First-principles data

Compound, Space group, System, Functional, Volume [Å³/atom], measured
tetragonal Au1 C2 Ga1 Mn6, "P4/mmm, tetragonal", +0.5% (100) biaxial strain, SevenNet-l3i5 (machine-learned potential), 12.0, -
tetragonal perovskite strontium stannate, -, -, SevenNet-0+D3(BJ) (machine-learned potential), 13.5, SrSnO3 (Pnma): volume = 13.13 Å³/atom (diffraction)
CoNi, R-3m, -, MACE-MPA-0 (machine-learned potential), 11.0, -
GaYN2, Cm, -, PET-OMAD-S (machine-learned potential), 14.1, -
orthorhombic Ag2 Cu7 Ni1 Pt2, "Pmmm, orthorhombic", -, SevenNet-0 (machine-learned potential), 13.3, -
4H-silicon carbide, "P6₃mc, hexagonal", +1% (112̄0) biaxial strain, PBEsol, 10.5, unstrained SiC (R3m): volume = 10.33 Å³/atom (diffraction)
LaScTa2O8, P2, -, r2SCAN, 12.8, -
α-CsCl, Pm-3m, +1.5% biaxial strain in the (110) plane, LDA, 31.7, unstrained CsCl (Pm-3m): volume = 35.04 Å³/atom (diffraction)